Calculated properties

Formula & Space group & observed & Method & Volume [Å³/atom] \\
\hline
CaMgSi & P21/m & CaMgSi (Pnma): volume 22.68 Å³/atom (100 K, diffraction) & r²SCAN & 22.8 \\
Cs3Mn2Br7 & I4/mmm & - & r2SCAN+U+rVV10 & 34.1 \\
Ba$_{2}$RbP$_{5}$O$_{15}$ & Pc & volume 14.94 Å³/atom (173 K, diffraction) & r²SCAN & 15.2 \\
Ir$_{8}$LaSr$_{3}$ & R3m & - & r²SCAN & 19.0 \\
YSrTe$_{2}$ & R$\bar{3}$m & - & r2SCAN+rVV10 & 32.3 \\
Sn$_{2}$Au$_{7}$Cs$_{4}$ & R$\bar{3}$m & volume 30.41 Å³/atom (diffraction) & r²SCAN & 31.6 \\
Sr2NiP & R3m & - & r2SCAN+rVV10 & 28.0 \\
NZP-type RbTi$_{2}$P$_{3}$O$_{12}$ & - & volume 12.97 Å³/atom (295 K, diffraction) & r²SCAN & 13.2 \\
Al$_{7}$NiLa$_{2}$Ge$_{4}$ & P$\bar{4}$2$_{1}$m & - & r²SCAN & 19.6 \\
C$_{8}$H$_{14}$O$_{2}$N$_{2}$ & P$\bar{1}$ & volume 8.64 Å³/atom (296 K, diffraction) & r2SCAN+rVV10 & 7.9 \\
Nb14MoPt & P4/mmm & - & r²SCAN & 17.6 \\
InNi$_{2}$S$_{3}$ & Pc & - & r²SCAN & 19.2 \\
Ca2Ga2Al5 & P4/mmm & - & r²SCAN & 19.7 \\
WHgCl$_{4}$ & P$\bar{1}$ & - & r2SCAN+U+rVV10 & 24.3 \\
NpK$_{2}$Rb$_{3}$S$_{6}$ & C2/m & - & r2SCAN+rVV10 & 30.1 \\
SrCu(OH)$_{4}$·H$_{2}$O & P2/c & - & r2SCAN+U & 9.7 \\
MgCoCl$_{4}$·8H$_{2}$O & P$\bar{1}$ & volume 10.84 Å³/atom (diffraction) & r2SCAN+U+rVV10 & 10.2 \\
Ti4CuInC2 & P-6m2 & - & r²SCAN & 14.0 \\
Ni$_{2}$Co$_{3}$ & R$\bar{3}$m & - & r²SCAN & 10.6 \\
InLa$_{2}$CaN & P4/mmm & - & r2SCAN+rVV10 & 25.8 \\
TiMnMgS$_{4}$ & Imma & - & r²SCAN & 20.0 \\
InAg$_{2}$Ca$_{2}$ & P4/mbm & - & r²SCAN & 25.1 \\
RhCsH$_{4}$ & C2/c & - & r²SCAN & 16.8 \\
VO(S2O7)(SO4) & P-1 & - & r2SCAN+rVV10 & 12.6 \\